r2SCAN gives the (201) surface of Fe7Ni5 [Cmmm] a work function of 4.93 eV.
r2SCAN gives NdSc₃Hf₄O₁₄ [R-3m] a shear modulus of 95 GPa and a Young's modulus of 243 GPa.
r²SCAN+rVV10 gives TlLaTe₄ [P4/nbm] a shear modulus of 18 GPa and a Young's modulus of 45 GPa.
r2SCAN predicts that LaPd₄Au₂ [I4/mmm] has an energy of formation of -0.56 eV/atom.
HSE06 predicts that Gd₁₅Cu₁₆ScO₄₈ [R3] has a calculated band gap of 1.91 eV.
r2SCAN predicts that B2 TaRu [Pm-3m] has an energy of formation of -0.33 eV/atom.
r2SCAN predicts that Mg₄₀Zn₇SnN₃₂(0 1 1) [Imm2] (remark: may be polar) has a surface energy of 1.29 J/m2.
the study of doping limits (r²SCAN, against HSE06's band edges) gives Ba₃Y₂WO₉ [Immm] a p-type doping limit above the valence-band top of 1.47 eV.
r²SCAN+U+rVV10 gives rhombohedral Sb₂Te₃ [R-3m] a bulk modulus of 31 GPa. When Sb2Te3 (R-3m) is measured, the bulk modulus is 36.1 GPa (alpha, rhombohedral, powder, equation of state from earlier experiments).
r2SCAN gives Hf₅Sn₂(01-17) [P-3m1] a work function of 3.94 eV.
HSE06 predicts that PbGa2I6 [R3] has a calculated least direct gap of 2.88 eV.
r²SCAN+rVV10 gives RhSn [P2₁3] (spin-restricted) a volume of 17.0 Å³/atom. In the lab, RhSn (P213) shows a volume of 16.90 Å³/atom (diffraction).
r2SCAN predicts that the (102) surface of Zr2Ti3Ge4 [P21/c] has a work function of 4.05 eV.
r²SCAN+rVV10 gives La₃N₂ [C2/m] a bulk modulus of 69 GPa.
r²SCAN+rVV10 predicts that KCuSc₂Se₄(1 3 0) [Cmcm] has a surface energy of 0.53 J/m2.
r2SCAN predicts that Ni₃In₆Pb [Pmmn] has an energy of formation of -0.09 eV/atom.